Calculated properties

Pt-Cu-Au compound PtCu₅Au₂ in I4/mmm | r²SCAN | states at the Fermi level per eV per atom of its element (Pt 5d): 0.29 | states at the Fermi level per eV per atom of its element (Cu 3d): 0.11 | states at the Fermi level per eV per atom of its element (Au 5d): 0.063
Co₃PdSb₈ (cobalt palladium antimonide) in P2/m | r²SCAN | field gradient Vzz (Pd): 4.72 ×10²¹ V/m² | field gradient's asymmetry (Pd): 0.98 | quadrupole coupling size (Pd): 75.4 MHz | highest NQR line (Pd): 20.0 MHz
ordered Tl₂Ge₀.₅Si₀.₅Se₃ in P1 | HSE | theoretical band gap: 1.76 eV
Cs₃PaSn₂S₆ (cesium protactinium tin sulfide) in C2/m | r2SCAN+rVV10 | nearest neighbours (Pa–S): 2.67 Å | nearest neighbours (Sn–S): 2.91 Å | nearest neighbours (Cs–S): 3.42 Å
Sc-Mn-Pd compound ScMnPd₂ in Fm-3m | r²SCAN | states at the Fermi level per eV per atom of its element (Sc 3d): 0.67 | states at the Fermi level per eV per atom of its element (Mn 3d): 0.23 | states at the Fermi level per eV per atom of its element (Pd 4d): 0.19
Nb4Ru4Ir5 in I4/m | r²SCAN | states at the Fermi level per eV per atom of its element (Nb 4d): 0.48 | states at the Fermi level per eV per atom of its element (Ru 4d): 0.74 | states at the Fermi level per eV per atom of its element (Ir 5d): 0.32
K3In3SnS8 in R-3m | r2SCAN+rVV10 | energy above hull: 6 meV/atom | cohesive energy: 3.63 eV/atom | density: 3.73 g/cm³ | formation energy with spin-orbit coupling: -1.040 eV/atom
Sr₃U₄N₉ (strontium uranium nitride) in R3 | r²SCAN | formation energy: -1.45 eV/atom
Rh5In4Sn in P4/mmm | r²SCAN | unscreened plasma energy of free electrons: 5.03 eV | least unscreened plasma energy over polarisations: 4.44 eV | lowest plasmon: 11.73 eV | sunlight absorbed by an opaque piece: 44 % | daylight through a 10 nm film: 31 % | width of hyperbolic range: 0.00 eV
Zr-Cu-Zn compound ZrCuZn₃ in P2₁/m | r²SCAN | mean Bader charge (Zr): 1.43 e | mean Bader charge (Cu): -0.34 e | mean Bader charge (Zn): -0.36 e
Ba₃Ti₂O₇ (barium titanium oxide) in Fmm2 | r²SCAN | electron density of states mass: 2.5 m_e | effective density of conduction states at 300 K: 1e+20 per cm³ | distance to the next conduction band: 0.02 eV | hole mass: 5.0 m_e | hole density of states mass: 11 m_e | effective density of valence states at 300 K: 9e+20 per cm³
EuMn₂O₈ (europium manganese oxide) in P-3m1 | r2SCAN+rVV10 | interband ε2 (0.5 eV): 7.6 | interband ε2 (0.75 eV): 5.4 | interband ε2 (1 eV): 2.7 | interband ε2 (1.25 eV): 1.3 | interband ε2 (1.5 eV): 0.85 | interband ε2 (2 eV): 0.91
Rb₃CdZn₂F₉ (rubidium cadmium zinc fluoride) in P-3m1 | r²SCAN | field gradient Vzz (Cd): -1.06 ×10²¹ V/m² | field gradient's asymmetry (Cd): 0.00 | field gradient Vzz (Zn): 0.186 ×10²¹ V/m² | field gradient's asymmetry (Zn): 0.00 | quadrupole coupling size (Zn): 0.548 MHz | highest NQR line (Zn): 0.164 MHz
Ca₂AgSi₃ (calcium silver silicide) in Fmmm | r²SCAN | volume: 21.5 Å³/atom; vs lab value: volume = 21.55 Å³/atom (diffraction)
Zr4NiSi in P4/mcc | r²SCAN | nearest neighbours (Ni–Ni): 2.64 Å | nearest neighbours (Si–Si): 2.64 Å | nearest neighbours (Zr–Ni): 2.77 Å
La-Ir-Cu compound La₂IrCu₃ in Fmmm | r²SCAN | plasma frequency: 3.50 eV | rms Fermi velocity: 4.14 ×10⁵ m/s | resistivity times mean free path: 18.0 ×10⁻¹⁶ Ω m² | lowest plasma frequency: 2.91 eV | highest plasma frequency: 3.97 eV | resistivity times mean free path along best axis: 13.6 ×10⁻¹⁶ Ω m²
ordered SrSe₀.₅S₀.₅ in P4/nmm | r2SCAN+rVV10 | shear modulus: 33.2 GPa | Young's modulus: 81.7 GPa | Poisson ratio: 0.23 | density: 4.12 g/cm³ | hydrostatic bulk modulus: 50.1 GPa | universal anisotropy index: 0.63
AgScTiS₄ (silver scandium titanium sulfide) in Imma | r2SCAN with spin–orbit coupling | valence spin splitting: 0.00 meV | valence spin splitting coefficient α: 0.00 eV Å | conduction spin splitting: 0.00 meV | conduction spin splitting coefficient α: 0.00 eV Å
Mg₃InSe₄ (magnesium indium selenide) in P-43m | r2SCAN+rVV10 | colour CIELAB (L*): 44 | colour CIELAB (a*): 1 | colour CIELAB (b*): 0.00 | colour CIELAB (C*): 1
TiNb2Sb in Ama2 | r²SCAN | interband ε2 (0.5 eV): 80 | interband ε2 (0.75 eV): 43 | interband ε2 (1 eV): 37 | interband ε2 (1.25 eV): 35 | interband ε2 (1.5 eV): 34 | interband ε2 (2 eV): 26
MnCo₂InC (manganese cobalt indium carbide) in P4/mmm | r²SCAN | plasma frequency: 1.75 eV | rms Fermi velocity: 1.99 ×10⁵ m/s | resistivity times mean free path: 36.9 ×10⁻¹⁶ Ω m² | lowest plasma frequency: 1.56 eV | highest plasma frequency: 2.08 eV | resistivity times mean free path along best axis: 27.3 ×10⁻¹⁶ Ω m²
Rh-Cu-Au compound RhCu₆Au₂ in Amm2 | r²SCAN | sizes of spin moments (with spin-orbit coupling, Rh): 0.41 μB | net spin moment (with spin-orbit coupling): 0.39 μB per formula unit
Tl3Re2OCl10 in I4/mmm | r2SCAN+rVV10 shifted to the HSE06 gap | theoretical onset above band gap: 0.40 eV | onset of direct absorption at 10 per μm: 1.70 eV | direct absorption at 589 nm: 0.55 per μm | efficiency of an ideal solar cell 0.5 μm thick by direct absorption: 15.4 %
Ba3SrTa2O9 in P63/m | r2SCAN with spin–orbit coupling | valence spin splitting: 0.00 meV | valence spin splitting coefficient α: 0.00 eV Å | conduction spin splitting: 0.00 meV | conduction spin splitting coefficient α: 0.00 eV Å
Rb₂NaU₂O₇ (rubidium sodium uranium oxide) in Cmcm | r2SCAN+U | magnetisation: 0.056 T
Rb₄TlCl₅ (rubidium thallium chloride) in I4/m | r2SCAN+rVV10 | elastic constant (C11): 42.4 GPa | elastic constant (C12): 11.8 GPa | elastic constant (C13): 5.3 GPa | elastic constant (C33): 48.6 GPa | elastic constant (C44): 3.8 GPa | elastic constant (C66): 10.2 GPa
ordered NiGe₀.₂₅Si₀.₇₅ in Pm | r²SCAN | mean interband ε2 from 800 to 2500 nm: 15
Y-Au-Al-Sn compound Y₂Au₃Al₄Sn in P-4m2 | r²SCAN | states at the Fermi level per eV per atom of its element (Y 4d): 0.59 | states at the Fermi level per eV per atom of its element (Au 5d): 0.065 | states at the Fermi level per eV per atom of its element (Al 3p): 0.22 | states at the Fermi level per eV per atom of its element (Sn 5s): 0.037 | states at the Fermi level per eV per atom of its element (Sn 5p): 0.17
Sc-Rh-Cu-Ag compound Sc₄Rh₂CuAg in R-3m | r²SCAN | formation energy: -0.64 eV/atom
La₅AgS₈ (lanthanum silver sulfide) in I-4 | r2SCAN shifted to the HSE06 gap | refractive index at 589 nm (across c): 2.87 | refractive index at 589 nm (along c): 2.84
MgGaF₅ (magnesium gallium fluoride) in P2₁2₁2₁ | r²SCAN | electrons per atom (filled shells, Ga 4s): 0.4 | band centre from the valence band top (filled shells, Ga 4s): -5.08 eV | electrons per atom (filled shells, Ga 4p): 0.6 | band centre from the valence band top (filled shells, Ga 4p): -3.02 eV | electrons per atom (filled shells, F 2p): 5.7 | band centre from the valence band top (filled shells, F 2p): -1.59 eV
LiTl3Pa2Se6 in C2/m | r2SCAN+rVV10 | electron mass (at 2° from c): 1.3 m_e | electron mass (along b): 2.3 m_e | electron mass (at 2° from the normal to the bc plane): 3.6 m_e